DFT results

With rev-vdW-DF2, we obtain for Sn2In2Te5 (#164) a density of states within about 0.2 eV of the Fermi energy of 0.282 states/eV per atom. With rVV10, we obtain for C40H24S2 (#2) (at 3 gigapascals) an atomic volume of 9 Å³ per atom. Experimentally, C40H24S2 (P-1) at ambient pressure has a volume of 10.57 Å³/atom (200 K, diffraction). With DFT-r2SCAN, we obtain for Sr3CdPtO6 (R-3c) (remark: doubtful: it includes the strain energy of another functional's geometry) a formation energy from the elements of -2.2 eV/atom. With sX-LDA, we obtain for HfPtO4 (#65) (input structure in space group P2/m) a calculated band-gap energy of 2.1 eV. With rev-vdW-DF2, we obtain for PS2 (#5) (remark: doubtful: it relaxed to a cell whose proportions differ from the given one's by over 8%) a formation energy from the elements of -0.2 eV/atom. With DFT (LDA), we obtain for Zr2NbWN4 (#12) a density of states within about 0.2 eV of the Fermi energy of 0.326 states/eV per atom. Calculations on NiPtO4 (#164) (uniaxial strain ∥ [0001]: -3%, transverse dimensions constant) with optB88-vdW yield a calculated direct band gap of 0.594 eV. With DFT-r2SCAN, we obtain for TaV2Ni6Hg3 (#65) (with the lattice vectors of TaV2Ni6Zn3) an incompressibility of 337 GPa.